{"compound": "trigonal B2C8HgN8", "space_group": "P-3m1", "system": "-3% biaxial strain in the (0001) plane", "method": "HSE06+D3", "theoretical E_g [eV]": 6.3}
{"compound": "orthorhombic OSe3Sr4", "space_group": "Pmmm", "method": "DFT-HSE06", "theoretical E_g [eV]": 2.7}
{"compound": "monoclinic ordered Sc0.5In0.5WN3", "space_group": "Pm", "method": "DFT (LDA)", "theoretical E_g [eV]": 1.3}
{"compound": "tetragonal KLiZnTe2 (potassium lithium zinc telluride)", "space_group": "I-4m2", "method": "N12-SX", "theoretical E_g [eV]": 2.4}
{"compound": "hexagonal intermetallic LaY3", "space_group": "P-6m2", "system": "on the lattice of LaSc3", "method": "DFT-HSE06", "theoretical E_g [eV]": 0.0}
{"compound": "Be2Hg4TeSe5", "space_group": "Cm", "method": "PBE0", "theoretical E_g [eV]": 1.7}
{"compound": "4H-SiC", "space_group": "P63mc", "system": "+1.6% uniaxial strain along [11-20]", "method": "DFT-HSE06", "theoretical E_g [eV]": 3.1, "measured": "unstrained SiC (4H, P63mc): band gap = 3.26 eV (300 K)"}
{"compound": "Cu2SiS3", "space_group": "Cmc21", "method": "PBEsol+D3", "theoretical E_g [eV]": 1.2, "measured": "Cu2SiS3 (Cc): band gap = 2.56 eV (powder)"}
{"compound": "tetragonal CuNa5O2Te", "space_group": "P4/mmm", "method": "GW (G₀W₀@HSE06)", "theoretical E_g [eV]": 3.4}
{"compound": "monoclinic Ca5MgSSe5", "space_group": "Cm", "method": "evGW@r2SCAN", "theoretical E_g [eV]": 4.5}
{"compound": "hexagonal C2SiZr", "space_group": "P6_3mc", "system": "-2.25% biaxial strain in the (0001) plane", "method": "M11", "theoretical E_g [eV]": 5.8}
{"compound": "tetragonal Al2BGaN4", "space_group": "I-4", "system": "at 6 GPa", "method": "DFT-r2SCAN", "theoretical E_g [eV]": 3.7}